Calculated properties

HSEsol+SOC run on La2TaNb3Au4 (space group C222), on the lattice of La2TaNb3Ir4 finished: calculated band gap = 0.00 eV
SCAN0 run on tetragonal aluminum nitride (space group P4₂/mnm, No. 136) finished: calculated band gap = 6.47 eV [lab value: AlN (phase not stated): band gap 6.28 eV (5 K, direct, optical absorption)]
HSE06 run on monoclinic CoC₂N₂S₂ (space group C2/m, No. 12) finished: calculated band gap = 2.77 eV [lab value: band gap 3.2 eV (powder, diffuse reflectance)]
PBEsol run on rhombohedral TiTaW₂Mo₄ (space group R-3m, No. 166) finished: calculated band gap = 0.00 eV
LDA run on trigonal GaAlBP₃ (space group P3m1, No. 156), at 16 GPa (remark: doubtful: the gap is so narrow that the bands may be crossed or inverted) finished: calculated band gap = 0.12 eV
HSE12 run on KOsF6 (space group R-3m) finished: calculated band gap = 4.32 eV
BLYP run on HfVCN (space group P-6m2), on the lattice of HfNbCN finished: calculated band gap = 0.00 eV
WC run on tetragonal TaRu₅Si₄ (space group P4/mmm, No. 123), +1.5% (110) biaxial strain finished: calculated band gap = 0.00 eV
HSE06 run on rutile titanium dioxide finished: calculated band gap = 3.36 eV [lab value: band gap 3.0 eV (rutile, bulk)]
PBEsol+D3(BJ) run on tetragonal CsNaSe (space group P4/nmm, No. 129), constrained to the RbNaSe lattice finished: calculated band gap = 2.29 eV
r2SCAN+rVV10 run on La2GaFeO6 (space group R-3) (remark: not the ground state) finished: calculated band gap = 1.38 eV
revTPSS run on rhombohedral SnGe₄ (space group R3m, No. 160), [0001] axis strained uniaxially by -1.6% finished: calculated band gap = 0.00 eV
HSE06 run on Ag4S3O3 (space group P1), -2% biaxial strain in the (100) plane finished: calculated band gap = 0.98 eV
HSE06 run on monoclinic MgAgAl₄ (space group C2/m, No. 12), +2.4% (001) biaxial strain finished: calculated band gap = 0.00 eV
HSE06+D3 run on orthorhombic selenium (space group Cmme, No. 67) finished: calculated band gap = 1.37 eV [lab value: Se (P3121): band gap 1.8 eV (298 K)]
optB86b-vdW run on monoclinic Ni₄ZnSb (space group C2/m, No. 12) finished: calculated band gap = 0.00 eV